La₃Pd₂Tl₃ (P-62m), (10-10) face by r2SCAN+rVV10 → surface formation energy 1.08 J m⁻²
Zr₃C₂ (R-3m) by r2SCAN → elongation of the equilibrium crystal shape 1, flatness of the equilibrium crystal shape 1.471, average surface energy of the equilibrium crystal shape 1.71 J m⁻², formation energy E_f of 5 nm NPs -0.616 eV per atom
HfMoAl (Cmcm), (101) face by r2SCAN → surface formation energy 2.31 J m⁻²
LaCoAl4 (Pmma), compare: mixture by LDA → volume in the local-density approximation 17.27 Å³/atom, LDA formation energy -0.542 eV per atom; vs lab value: volume 18.40 Å³/atom (diffraction)